Calculated properties

At the PBE level, tetragonal B3Cr5 (I4/mcm, #140) (-2.4% axial strain in the [001] direction) shows an atomic volume of 9 Å³ per atom. As measured, unstrained B3Cr5 (I4/mcm) has a volume of 9.18 Å³/atom (diffraction).